Computed values

HSE06 predicts that tetragonal Al2 In1 Sb3 (I4̄m2, No. 119) has a calculated E_g (direct) of 1.486 eV.
HSEsol gives tetragonal Al1 N4 P1 Zn2 (I4̄, No. 82) a calculated E_g (direct) of 4.956 eV.
HSEsol predicts that trigonal Al1 Cl6 Cs2 Li1 (P3̄m1, No. 164) has a calculated E_g (direct) of 6.054 eV.
PBEsol gives Ti2Ru3P2 (R3m) a calculated E_g (direct) of 0.848 eV.
HSE06 gives trigonal Al1 Sn1 Te3 (P3̄1m, No. 162) (same cell size and shape as AlGeTe₃) a calculated E_g (direct) of 1.092 eV.
HSE06 gives tetragonal Bi1 La1 O2 Se1 (I4mm, No. 107) a calculated E_g (direct) of 2.330 eV.
HSE06 gives Al4P3Sb (Amm2) a calculated E_g (direct) of 1.148 eV.
MN12-SX gives GaAl3SeTe5 (Pm) (on the lattice of GaSb3SeTe5) a calculated E_g (direct) of 1.222 eV.
HSE06 predicts that cubic As1 Ru1 Ta1 (F4̄3m, No. 216) has a calculated E_g (direct) of 1.773 eV.
HSE06 predicts that Na2CuBi (Cmcm) has a calculated E_g (direct) of 1.037 eV and an orientationally averaged effective hole mass (harmonic average) of 0.373 m_0.
HSE06 predicts that rhombohedral Cs1 La1 S2 (R3̄m, No. 166) (same cell size and shape as CsErS₂) has a calculated E_g (direct) of 3.138 eV.
DD-RSH-CAM gives tetragonal As1 B2 P1 (P4̄m2, No. 115) (under 4 GPa) a calculated E_g (direct) of 1.973 eV.
evGW0@r2SCAN predicts that tetragonal MgGa₂Se₄ (magnesium gallium selenide) (I4̄2m, No. 121) (same cell size and shape as MgAl₂Se₄) has a calculated E_g (direct) of 2.715 eV. Experimentally, unstrained MgGa2Se4 (defect chalcopyrite-like, tetragonal, I-4) has a band gap of 2.96 eV (powder, 300 K, UV-Vis-NIR diffuse reflectance).
mTASK gives monoclinic AlNbO₄ (aluminum niobate) (P2/c, No. 13) (biaxially strained by +2% in the (100) plane) a calculated E_g (direct) of 4.341 eV.
HSE06 gives tetragonal C2 Cs1 Cu1 (P4₂/mmc, No. 131) a calculated E_g (direct) of 2.818 eV.
DD-r2SCANH gives rock salt magnesium selenide (Fm3̄m, No. 225) (+3.6% axial strain along [001] at fixed cross-section) a calculated E_g (direct) of 3.955 eV. Experiment gives unstrained MgSe (zincblende, F-43m) a band gap of 4.0 eV.
HSE06 gives tetragonal Ge1 Si7 (P4̄m2, No. 115) (-4.5% axial strain along [001] at fixed cross-section) a calculated E_g (direct) of 0.696 eV.
DSH+SOC predicts that orthorhombic Al2 In3 N1 P4 (Imm2, No. 44) has a calculated E_g (direct) of 1.485 eV.
HSEsol predicts that ZnTiO3 (P-1) (-1% biaxial strain in the (001) plane) has a calculated E_g (direct) of 4.942 eV. Measurements on unstrained ZnTiO3 (R-3) find a band gap of 3.1 eV.
HSE06 gives tetragonal Mg1 O4 Te1 (I4̄, No. 82) a calculated E_g (direct) of 5.068 eV.
HSE06 predicts that trigonal Cs1 I3 K2 (P3̄m1, No. 164) has a calculated E_g (direct) of 4.840 eV.
DD-r2SCANH gives monoclinic I4 K1 Rb2 Tl1 (P2/m, No. 10) (+1.2% [100] uniaxial strain) a calculated E_g (direct) of 5.622 eV.
SCAN0 predicts that Ca2AuAs (R3m) has a calculated E_g (direct) of 1.716 eV.
HSE06 predicts that Hg4Zn2S3Se3 (P3m1) (-2.25% biaxial strain in the (0001) plane) has a calculated E_g (direct) of 0.365 eV, a strain-induced change in total energy of 8.135 meV per atom and an avg. in-plane stress (+ = tension) of -2.303 GPa.
HSE06 gives rhombohedral Cd1 Hg3 S5 Zn1 (R3m, No. 160) a calculated E_g (direct) of 0.905 eV.
HSE06 gives rhombohedral Cl6 Pd1 Sr1 (R3̄, No. 148) a calculated E_g (direct) of 2.548 eV.
PBEsol predicts that rhombohedral Mg1 N2 Zr1 (R3̄m, No. 166) (-3% (0001) biaxial strain, out-of-plane dimension fixed) has a calculated E_g (direct) of 1.710 eV.
M08-HX gives tetragonal Al1 Ga1 N4 Sc2 (P4/mmm, No. 123) a calculated E_g (direct) of 4.777 eV.
HSE06 gives rhombohedral Ge2 Ni1 Pt1 Zr2 (R3m, No. 160) a calculated E_g (direct) of 1.703 eV.
TPSS predicts that tetragonal Cd5 S3 Se2 (I4̄m2, No. 119) (-2% [001] uniaxial strain) has a calculated E_g (direct) of 1.022 eV.
r2SCAN+D3(BJ) gives monoclinic C4 O6 (P2₁/c, No. 14) a calculated E_g (direct) of 4.033 eV.
SCAN+rVV10 predicts that rhombohedral H1 O2 Ta1 (R3m, No. 160) has a calculated E_g (direct) of 3.888 eV.